First-principles data

Calculations on C6H12N4O8Sn (space group P-1) with rVV10 (remark: doubtful) yield a lattice constant a of 7.000 Å.
Calculations on VGeO4 (space group I-4) with r²SCAN yield a lattice constant a of 5.126 Å, a lattice constant c of 8.130 Å, a density of 2.916 g/cm³ and a mean distance to the nearest neighbour of 1.755 Å.
With HSE06+D3, we obtain for LiYBr4 (space group P2/m) (-1% uniaxial strain along [010]) a lattice constant a of 6.845 Å, a lattice constant b of 4.033 Å, a lattice constant c of 6.943 Å, a density of 3.798 g/cm³, a mean distance to the nearest neighbour of 2.763 Å and a shortest distance from Y to its first shell of neighbours of 2.742 Å.
With r²SCAN, we obtain for Sc4CoRu3C8 (space group I-42m) (under an applied pressure of 6 GPa) a lattice constant a of 4.893 Å, a lattice constant c of 14.60 Å, a density of 6.063 g/cm³, a mean distance to the nearest neighbour of 1.761 Å, a shortest distance from Ru to its first shell of neighbours of 2.103 Å and a longest distance from Ru to its first shell of neighbours of 2.201 Å.
With HSE, we obtain for Rb4HfSe4 (space group I-42m) a lattice constant a of 8.113 Å, a density of 3.031 g/cm³, a mean distance to the nearest neighbour of 2.885 Å, a shortest distance from Hf to its first shell of neighbours of 2.520 Å and a longest distance from Hf to its first shell of neighbours of 2.520 Å.
With GGA-PBEsol, we obtain for RbAsF4 (space group C2) a lattice constant a of 8.003 Å, a lattice constant b of 4.722 Å, a lattice constant c of 6.479 Å, a density of 3.455 g/cm³, a mean distance to the nearest neighbour of 2.013 Å and a β of the conventional cell of 111.9 °.
With HSE, we obtain for MgBe2Zn2S5 (space group R3m) a lattice constant a of 3.694 Å, a lattice constant c of 45.94 Å, a density of 3.059 g/cm³, a mean distance to the nearest neighbour of 2.217 Å, a shortest distance from Be to its first shell of neighbours of 2.082 Å and a longest distance from Be to its first shell of neighbours of 2.226 Å.
With HSE06+D3, we obtain for LaZnGeI (space group R-3m) (+3.6% equibiaxial strain in (0001)) a lattice constant a of 4.500 Å, a lattice constant c of 42.43 Å, a density of 5.407 g/cm³, a mean distance to the nearest neighbour of 2.901 Å, a shortest distance from Zn to its first shell of neighbours of 2.629 Å and a longest distance from Zn to its first shell of neighbours of 2.689 Å.
With GGA-PBEsol, we obtain for Hf5Mn4Cu (space group P4/mmm) (+1.2% strain applied along the [110] axis) a lattice constant a of 3.141 Å, a lattice constant c of 15.74 Å, a density of 12.57 g/cm³, a mean distance to the nearest neighbour of 2.684 Å, a shortest distance from Mn to its first shell of neighbours of 2.643 Å and a longest distance from Mn to its first shell of neighbours of 2.748 Å.
Calculations on Hg2SiTe4 (space group C2) with GGA-PBEsol yield a lattice constant a of 8.562 Å, a lattice constant b of 12.00 Å, a lattice constant c of 6.052 Å, a density of 7.090 g/cm³ and a mean distance to the nearest neighbour of 2.626 Å.
Calculations on Ba2SrWO6 (space group C2/m) (+1.5% biaxial strain in the (010) plane) with HSE yield a lattice constant a of 10.58 Å, a lattice constant b of 5.960 Å, a lattice constant c of 6.222 Å, a density of 6.623 g/cm³, a mean distance to the nearest neighbour of 2.141 Å and a shortest distance from O to its first shell of neighbours of 1.928 Å.
Calculations on ScPt2Hg (space group P4/mmm) with r²SCAN yield a lattice constant a of 4.185 Å, a lattice constant c of 3.976 Å, a density of 15.16 g/cm³ and a mean distance to the nearest neighbour of 2.886 Å.
With GGA-PBEsol, we obtain for Zr5PtFe4 (space group P4/mmm) (spins ferromagnetic) a lattice constant a of 3.154 Å, a lattice constant c of 16.01 Å, a density of 9.118 g/cm³ and a mean distance to the nearest neighbour of 2.727 Å.
With r²SCAN, we obtain for SrCaIr3Rh (space group R-3m) a lattice constant a of 5.344 Å, a lattice constant c of 26.87 Å, a density of 12.10 g/cm³ and a mean distance to the nearest neighbour of 2.834 Å.
Calculations on Ti4CoCu8Al3 (space group P4/mmm) (-1.6% equibiaxial strain in (001)) with GGA-PBEsol yield a lattice constant a of 2.828 Å, a lattice constant c of 26.03 Å, a density of 6.696 g/cm³, a mean distance to the nearest neighbour of 2.538 Å, a shortest distance from Ti to its first shell of neighbours of 2.631 Å and a longest distance from Ti to its first shell of neighbours of 3.310 Å.
Calculations on Ag2FeSnS4 (space group Fmm2) with GGA-PBEsol yield a lattice constant a of 7.759 Å, a lattice constant b of 7.760 Å, a lattice constant c of 11.59 Å, a density of 4.936 g/cm³ and a mean distance to the nearest neighbour of 2.336 Å. When Ag2FeSnS4 (hocartite, tetragonal, I-42m) is measured, the density is 4.77 g/cm³.
With HSE, we obtain for NaLi2Rh3S6 (space group R-3) (+1.6% strain applied along the [0001] axis) a lattice constant a of 6.142 Å, a lattice constant c of 18.27 Å, a density of 4.490 g/cm³, a mean distance to the nearest neighbour of 2.461 Å, a shortest distance from S to its first shell of neighbours of 2.368 Å and a longest distance from S to its first shell of neighbours of 2.772 Å.
With r²SCAN, we obtain for GaAlNSb (space group Pmc21) a lattice constant a of 3.714 Å, a lattice constant b of 6.557 Å, a lattice constant c of 6.044 Å, a density of 5.245 g/cm³ and a mean distance to the nearest neighbour of 2.132 Å.
With HSE, we obtain for SrCu2GeS4 (space group P3221) (+3% strain applied along the [11-20] axis) a lattice constant a of 6.174 Å, a lattice constant c of 15.17 Å, a density of 4.060 g/cm³, a mean distance to the nearest neighbour of 2.357 Å, a shortest distance from Sr to its first shell of neighbours of 3.103 Å and a longest distance from Sr to its first shell of neighbours of 3.940 Å. In experiments on unstrained SrCu2GeS4 (trigonal), the density is 4.12 g/cm³ (from lattice parameters, X-ray).
Calculations on PdNi2AsTe (space group P21/m) with r²SCAN yield a lattice constant a of 5.925 Å, a lattice constant b of 3.763 Å, a lattice constant c of 7.538 Å, a density of 8.432 g/cm³, a mean distance to the nearest neighbour of 2.386 Å and a β of the conventional cell of 92.45 °.
With r²SCAN, we obtain for GaBiTe2 (space group R-3m) a lattice constant a of 4.452 Å, a lattice constant c of 21.70 Å, a density of 7.140 g/cm³ and a mean distance to the nearest neighbour of 3.128 Å.
With r²SCAN, we obtain for NaAgC2N2 (space group R-3m) a lattice constant a of 3.602 Å, a lattice constant c of 27.31 Å, a density of 2.969 g/cm³ and a mean distance to the nearest neighbour of 1.529 Å.
Calculations on Fe4Co2SiGe (space group P-4m2) with r²SCAN yield a lattice constant a of 3.979 Å, a lattice constant c of 5.630 Å, a density of 8.232 g/cm³, a mean distance to the nearest neighbour of 2.428 Å, a shortest distance from Fe to its first shell of neighbours of 2.419 Å and a longest distance from Fe to its first shell of neighbours of 2.873 Å.
With r²SCAN, we obtain for Sn2Cu5S7 (space group C2) a lattice constant a of 12.04 Å, a lattice constant b of 5.389 Å, a lattice constant c of 8.501 Å, a density of 4.740 g/cm³, a mean distance to the nearest neighbour of 2.303 Å and a β of the conventional cell of 98.10 °. Experimentally, it has a = 12.058, b = 5.406, c = 8.503 Å (293 K, synchrotron powder diffraction, on the paper's own axes).
With r²SCAN, we obtain for RhPd4Zn5 (space group P4/mmm) a lattice constant a of 3.053 Å, a lattice constant c of 14.84 Å, a density of 10.27 g/cm³ and a mean distance to the nearest neighbour of 2.606 Å.
Calculations on Ni5Cu2Au2 (space group Immm) (-1% equibiaxial strain in (001)) with GGA-PBEsol yield a lattice constant a of 3.566 Å, a lattice constant b of 7.652 Å, a lattice constant c of 7.899 Å, a density of 12.55 g/cm³, a mean distance to the nearest neighbour of 2.487 Å and a shortest distance from Ni to its first shell of neighbours of 2.458 Å.
With GGA-PBEsol, we obtain for Mn2CuIn (space group F-43m) a lattice constant a of 6.103 Å, a density of 8.423 g/cm³ and a mean distance to the nearest neighbour of 2.643 Å.
Calculations on Y3ZrO (space group Pm-3m) with r²SCAN yield a lattice constant a of 4.844 Å, a density of 5.463 g/cm³ and a mean distance to the nearest neighbour of 2.623 Å.
Calculations on CeCoSb2 (space group P4/nmm) (-0.8% equibiaxial strain in (110)) with GGA-PBEsol yield a lattice constant a of 4.306 Å, a lattice constant c of 9.286 Å, a density of 8.535 g/cm³, a mean distance to the nearest neighbour of 2.792 Å, a shortest distance from Co to its first shell of neighbours of 2.545 Å and a longest distance from Co to its first shell of neighbours of 2.545 Å.
With r²SCAN, we obtain for delta-TaN (space group Fm-3m) (at 5 GPa) a lattice constant a of 4.376 Å, a density of 15.45 g/cm³, a mean distance to the nearest neighbour of 2.188 Å, a shortest distance from N to its first shell of neighbours of 2.188 Å, a longest distance from N to its first shell of neighbours of 2.188 Å and a change in volume of -1.370 %. Measurements on TaN (δ, NaCl type, Fm-3m) at ambient pressure find a = 4.336 Å (298 K). Measurements on TaN (δ, fcc, Fm-3m) at ambient pressure find a density of 15.6 g/cm³.
Calculations on Fe4NiGa2 (space group R-3m) (-0.75% equibiaxial strain in (0001)) with GGA-PBEsol yield a lattice constant a of 3.976 Å, a lattice constant c of 17.62 Å, a density of 8.705 g/cm³, a mean distance to the nearest neighbour of 2.419 Å, a shortest distance from Fe to its first shell of neighbours of 2.372 Å and a longest distance from Fe to its first shell of neighbours of 2.887 Å.
Calculations on Ga5NPAs3 (space group P1) (Cm order with 37% unlike pairs) with HSE yield a lattice constant a of 3.829 Å, a lattice constant b of 6.596 Å, a lattice constant c of 8.488 Å, a density of 5.243 g/cm³ and a mean distance to the nearest neighbour of 2.243 Å.